Calculated properties

When orthorhombic Co$_2$Pt [Cmcm] is calculated with MS-PBEl, the total magnetic moment per atom is 1.3 Bohr magnetons per atom.

Experiment gives YCu (Pnma) a Debye temperature of 260 K (calorimetric, calorimetry 2-80 K). We ran GGA-PBEsol on YCu [Cmcm] and found that its polycrystalline shear wave velocity is 1.749 km s⁻¹ and its Debye temperature derived from elastic moduli is 214.0 K.

In the lab, FeCo2Ga (Fm-3m) shows a saturation moment per atom of 1.26 μB. When Heusler FeCo$_2$Ga is calculated with r²SCAN, the total magnetic moment per atom is 1.3 Bohr magnetons per atom.

We ran rev-vdW-DF2 on SnPbSeTe [P4/nmm] (+1.5% biaxial strain in the (001) plane) (remark: doubtful) and found that its ΔE vs. the undeformed cell is 5.183 meV atom⁻¹.

We ran r²SCAN on Ba3ZnAs2O [P4/mmm] (at 0.5 GPa) and found that its conduction-band effective mass is 0.48 m_e.

We ran WC on CaZn7O12 [Im-3] and found that its ΔH$_f$ is -1.0 eV/atom.

When tetragonal ordered ZnSe$_{0.2}$Te$_{0.8}$ [I-4] is calculated with PET-MAD-S 1.6 (machine-learned potential), the ΔH$_f$ is -0.6 eV/atom.

When orthorhombic Ge$_2$Te$_2$Se [Cmc2$_1$] is calculated with SG4, the DOS within ~0.2 eV of E$_F$ is 0.395 states/eV per atom.

We ran r²SCAN on monoclinic HfCo$_3$Si$_4$ [Pm] and found that its DOS within ~0.2 eV of E$_F$ is 0.526 states/eV per atom.

When monoclinic La$_3$Al$_4$Ge$_2$ [C2/m] is calculated with HSEsol, the average volume per atom is 23 Å3/atom.

When triclinic C$_{10}$H$_4$O$_2$Se$_4$ [P-1] is calculated with r²SCAN+D3(BJ) (remark: doubtful: the cell isn't fully relaxed), the ΔH$_f$ is -0.1 eV/atom.

We ran GGA-PBEsol on trigonal AuIn$_2$SnBi [P3m1] and found that its average volume per atom is 27 Å3/atom.

We ran evGW0@r²SCAN on LaSc3As4Se4 [Pm] (+2.25% biaxial strain in the (010) plane) and found that its calculated direct band gap is 1.080 eV.

As measured, TiS2 (C2/m) at ambient pressure has a volume of 39.12 Å³/atom (diffraction). When rhombohedral titanium disulfide [R-3m] (at 2 GPa) is calculated with DFT-LDA, the average volume per atom is 18 Å3/atom.

When tetragonal Pt$_5$Al [P4/mmm] is calculated with HISS, the calculated band gap is 0.0 eV.

When In8N4P2SbAs [Cm] is calculated with GGA-PBEsol, the ΔH$_f$ is 0.1 eV/atom.

When Sr2OPo [P4/nmm] is calculated with r²SCAN, the average volume per atom is 28 Å3/atom.

When tetragonal Nb$_3$ZnIn$_2$ [P4/mmm] (at 12 GPa) is calculated with GGA-PBEsol, the average volume per atom is 17 Å3/atom.

When tetragonal WPtNi$_6$ [P4/mmm] is calculated with HSEsol, the DOS within ~0.2 eV of E$_F$ is 0.335 states/eV per atom.

We ran HSE on Ag3In2Sn3 [R-3m] (remark: doubtful: it relaxed to a cell whose proportions differ from the given one's by over 8%) and found that its compression modulus is 58 GPa.

We ran GGA-PBEsol on cubic WCdBa2O6 [Fm-3m, no. 225] (fixed Ba2MnWO6 cell) and found that its lowest optical phonon frequency at Γ (imaginary shown as negative) is -125.7 1/cm.

Experimentally, unstrained Mo2B (CuAl2 type (C16), I4/mcm) has a = 5.54, c = 4.74 Å. Experimentally, unstrained Mo2B (tetragonal, I4/mcm) has a density of 9.2 g/cm³ (298 K). When tetragonal dimolybdenum boride ((001) biaxial strain, ε = -0.5%) is calculated with r²SCAN, the unit-cell parameter a is 5.519 Å, the c is 4.774 Å, the density is 9.261 g/cm3, the average nearest-neighbor distance is 2.372 Å, the shortest Mo–neighbor distance in the first coordination shell is 2.372 Å and the longest Mo bond length in the first coordination shell is 3.034 Å.

We ran GW (G₀W₀@HSE06) on orthorhombic LiZn$_2$ScO$_4$ [Aem2] and found that its calculated band gap is 5.1 eV.

Measurements on LaFeO3 (orthorhombic perovskite, Pnma) find an ordered moment of 4.6 μB (for Fe). We ran GGA-PBEsol on LaFeO3 [R-3c] and found that its DOS within ~0.2 eV of E$_F$ is 0.550 states/eV per atom, its DOS spin polarization near E$_F$ is -64.03 % and its largest atomic spin magnetic moment is 2.593 μB.

When cubic Heusler Mn$_3$Ga ((111) biaxial strain, ε = +2%) is calculated with PBEsol+DMFT, the maximum dynamically screened moment of a d shell in the paramagnetic state is 2.403 μB and the maximum equal-time d-shell moment is 2.892 μB.

We ran HSE on monoclinic FeCr$_2$Te$_4$ [C2/m] and found that its total magnetic moment per atom is 0.9 Bohr magnetons per atom.

When rhombohedral Rh$_4$CoSi$_2$ [R-3m] is calculated with r²SCAN, the DOS within ~0.2 eV of E$_F$ is 0.489 states/eV per atom, the DOS spin polarization near E$_F$ is -14.68 %, the Voigt–Reuss–Hill shear modulus is 86.06 GPa, the VRH Young's modulus is 229.3 GPa, the elastic stiffness constant C$_{11}$ is 339.9 GPa and the elastic stiffness constant C$_{12}$ is 186.9 GPa.

We ran r²SCAN on monoclinic In$_3$Ga$_4$AlAs$_8$ [Pm] ((010) biaxial strain, ε = +2%) and found that its ΔE vs. the undeformed cell is 8.310 meV atom⁻¹ and its average in-plane stress (tensile positive) is 2.660 GPa.

When SiGe5O12 [Cm] (at 1.5 GPa) is calculated with PET-MAD-S 1.6 (machine-learned potential), the average volume per atom is 14 Å3/atom.

When orthorhombic FeMn$_2$Si$_2$ [Immm] is calculated with r²SCAN, the DOS within ~0.2 eV of E$_F$ is 0.366 states/eV per atom, the DOS spin polarization near E$_F$ is -3.95 %, the Voigt–Reuss–Hill shear modulus is 79.65 GPa, the VRH Young's modulus is 200.4 GPa, the largest atomic spin magnetic moment is 3.109 μB and the Poisson's ratio (Voigt–Reuss–Hill average) is 0.258.

When tetragonal SNF [P-42$_1$c] (at 2 GPa) is calculated with r²SCANh, the onset energy of strong light absorption (abs. coeff. 10/μm) is 5.321 eV, the reflectivity R(λ = 589 nm) is 10.17 %, the real refractive index (589 nm) is 1.936, the optical constant k at λ = 589 nm is 0.000, the real refractive index (193 nm) is 2.113 and the optical constant k at λ = 193 nm is 0.977.

When orthorhombic Ti$_3$Ru$_4$Ge$_4$ [Immm] is calculated with r²SCAN, the density is 8.178 g/cm3, the average nearest-neighbor distance is 2.492 Å, the unit-cell parameter a is 3.797 Å, the cell length b is 6.918 Å, the c is 12.96 Å and the Ti-site bond distance averaged over the first neighbor shell is 2.855 Å.